* Mn4O5Pd [P2/m, No. 10]: r²SCAN maximum local spin moment 4.420 μB
* BaSrMn2O6 [Fm-3m]: r²SCAN (remark: not the ground state) maximum local spin moment 2.850 μB
* PdV2O4 [Imma]: PBE+U maximum local spin moment 1.950 μB
* Ba2F2Fe2OS2 [I4/mmm, No. 139]: GGA-PBE maximum local spin moment 3.500 μB
* HfNbO8Ti2 [Pm, No. 6]: revTPSS maximum local spin moment 0.297 μB
* Co2O4Ru [Imma, No. 74], under uniaxial strain of +2% in the [010] direction: HSEsol maximum local spin moment 2.461 μB
* F6NaNi2 [P42nm, No. 102]: r²SCAN maximum local spin moment 2.140 μB
* La4LiO8V [Cmmm, No. 65]: PBE+U maximum local spin moment 1.790 μB
* KMnS2 [C2/c, No. 15], under uniaxial strain of +1.6% in the [100] direction: GGA-PBE maximum local spin moment 1.715 μB, E(ε) − E(0) 0.388 meV/atom, tension-positive uniaxial stress 0.376 GPa
* O'3-NaNiO2: r²SCAN maximum local spin moment 0.848 μB; vs observed: ordered moment 1 μB (monoclinic Jahn-Teller distorted layered structure, powder, for Ni, neutron diffraction)
* CrCuO2 [C2/m, No. 12]: optB88-vdW+U maximum local spin moment 2.908 μB; vs observed: CrCuO2 (R-3m): ordered moment 2.8 μB (for Cr, give or take 0.2, the largest moment of an elliptical helix, at 5 K, by neutron diffraction, on a single crystal)
* karelianite (O3V2), +1.5% shear deformation between [11-20] and [1-100]: GGA-PBEsol maximum local spin moment 1.018 μB, E(ε) − E(0) 0.665 meV/atom, tangential stress 1.511 GPa; vs observed: unstrained O3V2 (R-3c): ordered moment 1.2 μB (for V)
* Fe6NiO8 [P-1]: r²SCAN maximum local spin moment 3.880 μB
* Eu2Ga3Ir [P63/mmc, No. 194]: PBE+U maximum local spin moment 6.740 μB
* NiO [R-3m, No. 166], +3% biaxial strain in (0001), no Poisson relaxation: GGA-PBE maximum local spin moment 1.375 μB, E(ε) − E(0) 20.31 meV/atom, average in-plane stress (tensile positive) 11.46 GPa; vs observed: unstrained NiO (rhombohedral, R-3m): ordered moment 2 μB (for Ni, neutron diffraction)
* rhombohedral Cl3Cr, uniaxially strained by -2.25% along [11-20], zero transverse strain: vdW-DF-C09 maximum local spin moment 2.812 μB; vs observed: Cl3Cr (R-3): ordered moment 2.86 μB (for Cr, at 5.5 K, by neutron diffraction, on a single crystal)
* Nb2O9V2Zn2 [P-3c1, No. 165]: PBE+U maximum local spin moment 2.580 μB
* MnCo2B2O6 [Pnnm]: PBE+U maximum local spin moment 4.620 μB
* Ba2SrIrO6 [Fm-3m]: GGA-PBE maximum local spin moment 1.164 μB
* Fe2O3 [R-3c, No. 167]: PBE+U maximum local spin moment 4.290 μB; vs observed: Fe2O3 (α, corundum, R-3c): ordered moment 5 μB (for Fe, approximate, neutron diffraction)
* Co2Ni2Sn11Zn [P2/m, No. 10]: GGA-PBE maximum local spin moment 0.000 μB
* CoCrO4Pt2 [C2/m, No. 12], under biaxial strain of +0.75% in the (001) plane: GGA-PBEsol maximum local spin moment 2.654 μB, average in-plane stress (tensile positive) 3.180 GPa
* MnS2Zn [P-3m1, No. 164], fixed MnZnSe2 cell: r²SCAN maximum local spin moment 4.456 μB
* Cd4Gd4LiMg3 [Amm2, No. 38]: PBE+U maximum local spin moment 7.170 μB